Computed values

Crystal & Symmetry & System & measured & Functional & Remark & Result \\
\hline
ordered GaP$_{0.75}$As$_{0.25}$ & Amm2, No. 38 & neutral vacant Ga site (Va$_{Ga}$) (next to 4 P), 32-atom simulation cell & GaP0.75As0.25 (alloy, F-43m): band gap 2.12 eV (300 K, indirect, single-crystal epitaxial film, optical measurement) & r2SCAN & doubtful: the moment doesn't fit the electron count, so bands are partly filled on this k-mesh & theoretical widest gap near the Fermi level 1.339 eV; theoretical gap between filled and empty levels 0.000 eV \\
NaCaLaI$_6$(11$\bar{2}$0) surface & P312, No. 149 & 15.9 Å thick layer & - & PBE & - & surface energy 0.15 J/m² \\
β-quartz germanium oxide & P6$_2$22, No. 180 & - & GeO2 (P42/mnm): volume 9.26 Å³/atom (diffraction) & rigid-ion Morse (force field) & - & volume 17.1 Å³ per atom \\
ZrPtS2Se2 & - & Cl substituting for Se (next to 1 Pt and 2 Zr) in a sheet, 25% Cl & - & WC & doubtful & work function 5.82 eV \\
ordered Hf$_{0.5}$Zr$_{0.5}$SeTe & Pm, No. 6 & two-dimensional crystal, 3-layer-thick film & - & PBE & doubtful & work function 4.76 eV \\
carborundum(11$\bar{2}$0) surface & R3m, No. 160 & 4.6 Å thick layer & SiC (6H, P63mc): work function 4.7 eV (300 K, n-type) & r2SCAN & - & work function 5.11 eV \\
SrCu$_2$O$_3$(100) surface & Pmmn, No. 59 & 4.0 Å thick layer & - & r2SCAN+D4 & - & ionization potential 4.46 eV \\
Cu2FeGeS4 & Fmm2 & Li substituting for Fe, 1 in 4 & - & PBE & doubtful: the moment doesn't fit the electron count, so bands are partly filled on this k-mesh & net spin moment of the cell 3.639 μB; largest spin moment on one atom 3.070 μB \\